PBE+D3(BJ) run on HfTiSe4 (C2/m), -1.5% biaxial strain in the (001) plane finished: lattice constant a = 13.26 Å, lattice constant b = 3.550 Å, lattice constant c = 6.269 Å, density = 6.836 g/cm³, mean distance to the nearest neighbour = 2.578 Å, shortest distance from Hf to its first shell of neighbours = 2.634 Å
DFT (PBEsol) run on Ca2Sc2CAs2 (P-6m2, hexagonal), under uniaxial strain of +2.4% in the [0001] direction finished: lattice constant a = 3.938 Å, lattice constant c = 11.95 Å, density = 3.433 g/cm³, mean distance to the nearest neighbour = 2.585 Å, shortest distance from C to its first shell of neighbours = 2.274 Å, longest distance from C to its first shell of neighbours = 2.591 Å
PBE+D3(BJ) run on Te2As2S (C2/m), +2.4% biaxial strain in the (100) plane finished: lattice constant a = 13.20 Å, lattice constant b = 3.959 Å, lattice constant c = 9.871 Å, density = 5.698 g/cm³, mean distance to the nearest neighbour = 2.637 Å, shortest distance from Te to its first shell of neighbours = 2.695 Å
DFT (PBEsol) run on InAlAsBi (Pmm2, orthorhombic), under biaxial strain of -1% in the (100) plane finished: lattice constant a = 4.374 Å, lattice constant b = 4.369 Å, lattice constant c = 6.160 Å, density = 6.006 g/cm³, mean distance to the nearest neighbour = 2.601 Å, shortest distance from As to its first shell of neighbours = 2.527 Å
DFT (PBEsol) run on ZrTa2TiSi4 (Pmmm, orthorhombic), at 1.5 GPa finished: lattice constant a = 3.613 Å, lattice constant b = 4.550 Å, lattice constant c = 7.520 Å, density = 8.239 g/cm³, mean distance to the nearest neighbour = 2.585 Å, shortest distance from Ta to its first shell of neighbours = 2.587 Å
DFT (PBEsol) run on NiAg2Cu4 (I4mm, tetragonal), under biaxial strain of -3% in the (001) plane finished: lattice constant a = 2.679 Å, lattice constant c = 24.60 Å, density = 9.948 g/cm³, mean distance to the nearest neighbour = 2.517 Å, shortest distance from Ni to its first shell of neighbours = 2.435 Å, longest distance from Ni to its first shell of neighbours = 2.435 Å
DFT-LDA run on MoNb3O8 (Cm), at 6 GPa finished: lattice constant a = 12.10 Å, lattice constant b = 3.925 Å, lattice constant c = 6.529 Å, density = 5.742 g/cm³, mean distance to the nearest neighbour = 1.904 Å, mean distance from the Nb site to its first shell of neighbours = 1.957 Å
r2SCAN meta-GGA run on In2Ga5As7 (P1, triclinic), under biaxial strain of +1.2% in the (100) plane finished: lattice constant a = 4.144 Å, lattice constant b = 9.114 Å, lattice constant c = 10.15 Å, density = 5.294 g/cm³, mean distance to the nearest neighbour = 2.486 Å, shortest distance from As to its first shell of neighbours = 2.443 Å
DFT (PBEsol) run on Rb2CdSe2O6 (R-3m) finished: lattice constant a = 5.754 Å, lattice constant c = 19.64 Å, density = 4.754 g/cm³, mean distance to the nearest neighbour = 1.997 Å; vs expt.: a = 5.75, c = 19.669 Å (298 K, diffraction)
DFT (PBE) run on Zn5S2Se2Te (R3m, rhombohedral) finished: lattice constant a = 4.039 Å, lattice constant c = 49.62 Å, density = 4.809 g/cm³, mean distance to the nearest neighbour = 2.429 Å
DFT (PBE) run on InGa2Al3N6 (P31m, trigonal) finished: lattice constant a = 5.593 Å, lattice constant c = 5.239 Å, density = 4.906 g/cm³, mean distance to the nearest neighbour = 1.938 Å
DFT (PBE) run on ZrWO2 (P-6, hexagonal) finished: lattice constant a = 4.950 Å, lattice constant c = 6.846 Å, density = 10.53 g/cm³, mean distance to the nearest neighbour = 2.163 Å
r2SCAN meta-GGA run on Ag3Cu3Sn2 (Pm, monoclinic) finished: lattice constant a = 4.860 Å, lattice constant b = 4.438 Å, lattice constant c = 6.168 Å, density = 9.384 g/cm³, mean distance to the nearest neighbour = 2.698 Å, β of the conventional cell = 91.10 °
DFT (PBEsol) run on Sn (Ia-3) finished: lattice constant a = 7.950 Å, density = 6.278 g/cm³, mean distance to the nearest neighbour = 2.849 Å, shortest distance from Sn to its first shell of neighbours = 2.849 Å, longest distance from Sn to its first shell of neighbours = 2.852 Å; vs expt.: Sn (I41/amd): density = 7304 kg/m³, or 7.304 g/cm³ (293 K)
DFT (PBEsol) run on ordered Sn0.5Si0.5O2 (C2, monoclinic), under uniaxial strain of -1.5% in the [010] direction finished: lattice constant a = 5.271 Å, lattice constant b = 9.171 Å, lattice constant c = 8.960 Å, density = 3.233 g/cm³, mean distance to the nearest neighbour = 1.700 Å, shortest distance from Sn to its first shell of neighbours = 1.916 Å
DFT (PBEsol) run on rutile (TiO2) finished: lattice constant a = 4.594 Å, lattice constant c = 2.943 Å, density = 4.270 g/cm³, mean distance to the nearest neighbour = 1.944 Å, shortest distance from Ti to its first shell of neighbours = 1.944 Å, longest distance from Ti to its first shell of neighbours = 1.977 Å; vs expt.: a = 4.59, c = 2.96 Å (powder, X-ray diffraction), density = 4.17 g/cm³ (rutile)
PBE+D3(BJ) run on WMo3S7Se (P3m1, trigonal) finished: lattice constant a = 3.165 Å, lattice constant c = 24.34 Å, density = 6.098 g/cm³, mean distance to the nearest neighbour = 2.412 Å
DFT-LDA run on Sc4CuAgAl2 (P4/mmm, tetragonal) finished: lattice constant a = 4.664 Å, lattice constant c = 6.663 Å, density = 4.643 g/cm³, mean distance to the nearest neighbour = 2.849 Å, shortest distance from Ag to its first shell of neighbours = 2.901 Å, longest distance from Ag to its first shell of neighbours = 2.901 Å
DFT (PBE) run on InGa3Sb4 (Pmm2) finished: lattice constant a = 4.462 Å, lattice constant b = 8.946 Å, lattice constant c = 6.298 Å, density = 5.358 g/cm³, mean distance to the nearest neighbour = 2.710 Å, shortest distance from Ga to its first shell of neighbours = 2.681 Å
DFT (PBE) run on Ag2Cd (Immm), +2.4% biaxial strain in the (001) plane finished: lattice constant a = 3.121 Å, lattice constant b = 4.241 Å, lattice constant c = 8.786 Å, density = 9.371 g/cm³, mean distance to the nearest neighbour = 2.920 Å, shortest distance from Cd to its first shell of neighbours = 2.920 Å
DFT (PBEsol) run on Fe2CoNiB2 (Pma2, orthorhombic), under biaxial strain of +1.5% in the (001) plane finished: lattice constant a = 4.253 Å, lattice constant b = 5.018 Å, lattice constant c = 4.885 Å, density = 7.994 g/cm³, mean distance to the nearest neighbour = 2.117 Å, shortest distance from Ni to its first shell of neighbours = 2.130 Å
DFT (PBE) run on MnFe2Ge (R-3m, rhombohedral), under biaxial strain of -3% in the (0001) plane (remark: doubtful) finished: lattice constant a = 3.906 Å, lattice constant c = 10.08 Å, density = 8.946 g/cm³, mean distance to the nearest neighbour = 2.401 Å, shortest distance from Fe to its first shell of neighbours = 2.396 Å, longest distance from Fe to its first shell of neighbours = 2.851 Å
DFT (PBE) run on Mg4Cr3B5 (C2/m) finished: lattice constant a = 10.05 Å, lattice constant b = 4.148 Å, lattice constant c = 9.303 Å, β of the conventional cell = 118.7 °
r²SCAN+rVV10 run on Ta2Mo2SeTe7 (Pm, monoclinic), under biaxial strain of +2.25% in the (001) plane finished: lattice constant a = 6.545 Å, lattice constant b = 3.592 Å, lattice constant c = 13.40 Å, density = 8.056 g/cm³, mean distance to the nearest neighbour = 2.733 Å, shortest distance from Te to its first shell of neighbours = 2.693 Å